First-principles data

Compound & Space group & System & Functional & Volume [Å3/atom] & experiment \\
\hline
L10 CuNi & - & ε_[100] = +2%, uniaxial & PBE & 11.6 & - \\
CoNi2Cu2 & R-3m & - & PBEsol & 10.7 & - \\
Sc2YBN4 & P3m1, No. 156 & under an applied pressure of 8 GPa & SevenNet-l3i5 (machine-learned potential) & 13.0 & - \\
PbSe & Pm-3m & - & GFN1-xTB (tight binding) & 22.6 & PbSe (Fm-3m): volume 28.45 Å³/atom (120 K, diffraction) \\
MgZnO$_{2}$ & P$\bar{3}$m1 & ε_[11$\bar{2}$0] = +2.4%, uniaxial & r2SCAN & 9.6 & - \\
Ta$_{2}$TiC$_{3}$ & I4/mmm & - & PBEsol & 10.7 & - \\
In4AsP3 & P-43m & - & GFN1-xTB (tight binding) & 26.9 & - \\
Ga$_{3}$Al$_{2}$NSb$_{4}$ & Imm2 & - & PBE & 25.3 & - \\
LaPd$_{3}$B & Pm$\bar{3}$m & P = 4 GPa & PET-MAD-S 1.6 (machine-learned potential) & 16.3 & LaPd3B (Pm-3m) at ambient pressure: volume 15.13 Å³/atom (diffraction) \\
zinc-blende CdTe & F$\bar{4}$3m & - & PBE & 36.1 & volume 34.01 Å³/atom (diffraction) \\
SnSi4C5 & Cm & -0.5% uniaxial strain along [010] & PBEsol & 11.2 & - \\
bcc Fe & Im-3m & - & PBE & 11.3 & volume 11.70 Å³/atom (8 K, diffraction) \\